Within PET-MAD-S 1.6 (machine-learned potential), trigonal Bi2InN3 in P-3m1, No. 164 is found to have an atomic volume of 15.2 Å3/atom. tetragonal ordered HgCl0.5I0.5 in I4mm, No. 107 was studied in rev-vdW-DF2, where its atomic volume equals 32.0 Å3/atom. Within PBEsol, trigonal Ag2Au3Pt4Sn3 in P-3m1, No. 164 (at 3 GPa) is found to have a ΔV/V_0 of -1.977 %. Within LAK, a two-dimensional structure of HfSe2 is found to have a calculated VBM–CBM gap of 1.32 eV. Within SCAN, rhombohedral B2CaO6Pt in R-3, No. 148 (+0.5% biaxial strain in the (10-10) plane) is found to have an atomic volume of 10.7 Å3/atom. Within PBE, tetragonal AgOSSc in I-4m2, No. 119 is found to have a ρ of 5.074 g/cm3, an average nearest-neighbor distance of 2.346 Å, a lattice parameter a of 5.052 Å, a c-axis lattice parameter of 10.30 Å and a mean distance between the Sc site and its first-shell neighbors of 2.425 Å. Within MACE-MPA-0 (machine-learned potential), rhombohedral EuMnO2 in R-3m, No. 166 (+2% biaxial strain in the (0001) plane) (remark: not the ground state) is found to have an atomic volume of 14.4 Å3/atom. wurtzite CdTe in P6_3mc, No. 186 (started as Cmc21) was studied in PET-OMat-S (machine-learned potential), where its atomic volume equals 36.4 Å3/atom. When CdTe (F-43m) is measured, the volume is 34.01 Å³/atom (diffraction). Within PBEsol, zircon-type O4PSc (+1.5% uniaxial strain along [110], other dimensions held) is found to have an average nearest-neighbor distance of 1.652 Å, a shortest Sc–X distance (X in the first shell) of 2.174 Å and a distance from scandium to the furthest atom in its first coordination sphere of 2.250 Å. Within PET-OMat-S (machine-learned potential), orthorhombic NbPt2Si3 in Pmc2_1, No. 26 is found to have an atomic volume of 15.6 Å3/atom. rhombohedral Al2HfO6Sr in R32, No. 155 was studied in PBE, where its atomic volume equals 10.5 Å3/atom. cubic MnNiSb in F-43m, No. 216 (on the lattice of MnPtSb) was studied in SevenNet-l3i5 (machine-learned potential) (remark: without LO-TO splitting), where its highest phonon wavenumber at q = 0 (without LO–TO splitting) equals 117 cm⁻¹. A two-dimensional structure of Ga2Se2Te was studied in PBE (remark: without LO-TO splitting), where its highest phonon wavenumber at q = 0 (without LO–TO splitting) equals 237 cm⁻¹. hexagonal CdSe (+1.5% biaxial strain in the (0001) plane, other dimensions held) was studied in PBEsol, where its average nearest-neighbor distance equals 2.656 Å, its shortest Cd–X distance (X in the first shell) equals 2.656 Å and its distance from cadmium to the furthest atom in its first coordination sphere equals 2.657 Å. Within SCAN, monoclinic CdFe2O6Sr3 in C2/m, No. 12 is found to have a density of states within about 0.4 eV of the Fermi energy of 0.161 states/eV per atom, a spin polarization near the Fermi level of -19.22 % and a largest on-site spin moment of 3.453 μB. GeSi5N8 in Pm was studied in PBEsol, where its heat of formation equals -0.99 eV per atom.